* Pb2ZrNbO6 (space group P4/mmm), at 9 GPa: revPBE atomic volume 13.7 Å³ per atom
* SrRuO3 (space group I4/mcm): PBE atomic volume 12.4 Å³ per atom [observed: SrRuO3 (Pnma): volume = 12.08 Å³/atom (diffraction)]